C13H6F3I2N in No. 19 | rVV10 | volume: 13.5 Å^3/atom; vs lab value: volume 13.91 Å³/atom (120 K, diffraction)
C5H8Cl8Ta2O5 in No. 14 | rVV10 | softest optical mode frequency at q = 0 (negative if unstable): 19.83 cm-1
ordered Al2Sn0.5Si0.5Te in No. 82, under biaxial strain of +2% in the (001) plane | SOGGA11-X | calculated minimum direct energy gap: 3.074 eV
NaScW2O8 in No. 164, constrained to the NaAlW2O8 lattice | MS0 | median optical transition energy: 8.269 eV
H8N2ClF in No. 216 | GGA-PBEsol | electron band mass: 0.43 m_0
BaSr2MgTe4 in No. 74 | GGA-PBEsol | volume: 35.3 Å^3/atom
Zr6C3N in No. 5 | HSE06 | N(E) within ~0.2 eV of E_F: 0.364 states/eV per atom
PtRu8 in No. 139, constrained to the PtNi8 lattice | GAM | N(E) within ~0.2 eV of E_F: 0.833 states/eV per atom
Sr2Pd2Ag in No. 15 | HISS | calculated E_gap: 0.00 eV
Cs2Te5 in No. 12 | MS1 | directionally averaged hole effective mass (harmonic mean): 0.504 m_0
LaCN2F in No. 63 | GGA-PBEsol | volume: 12.9 Å^3/atom
double perovskite Sr2AlTaO6 | vdW-DF3-opt2 | directionally averaged hole effective mass (harmonic mean): 1.131 m_0
Ti5NbNi6 in No. 71 | r²SCAN | crystallographic density D_x: 7.076 g/cm^3 | mean nearest-neighbor separation: 2.502 Å | a-axis length: 4.159 Å | unit-cell edge length b: 6.477 Å | c-axis length: 11.93 Å | mean bond length between the Ni site and its 13 nearest neighbours: 2.710 Å
NbW3S7Te in No. 156 | PBEsol+DMFT | calculated E_gap: 0.00 eV
CuGePS in No. 160, +3% [0001]/[1-100] shear strain | HSE06 (remark: doubtful) | calculated E_gap: 0.63 eV
SnS2O8 in No. 12 | DD-PBE0 | calculated E_gap: 6.71 eV
ordered In0.75Al0.25P0.5Sb0.5 in No. 38, -1% axial strain in the [100] direction | SCAN | calculated E_gap: 0.21 eV
Ti3Mo5 in No. 123, under biaxial strain of +2.4% in the (110) plane | r2SCAN+SOC | volume: 16.0 Å^3/atom
MnPtCuAl in No. 216, spin-parallel state | LDA | volume: 13.0 Å^3/atom
TiPt3Au2 in No. 65 | BEEF-vdW | volume: 16.5 Å^3/atom
NiTi in No. 157, +2% axial strain in the [0001] direction | EAM (force field) (remark: doubtful) | strain energy per atom: 3.686 meV per atom | tension-positive uniaxial stress: 4.059 GPa
ordered Mo0.75W0.25Te0.5S0.5Se in No. 6 | rev-vdW-DF2 | volume: 21.2 Å^3/atom
La2Fe2O3S2 in No. 139, -1.2% axial strain in the [110] direction | PET-OMat-S (machine-learned potential) | volume: 16.8 Å^3/atom
KCl3 in No. 166 | GGA-PBEsol | C11: 11.00 GPa | C12: 8.89 GPa | C13: 9.64 GPa | C33: 22.51 GPa | C44: 0.38 GPa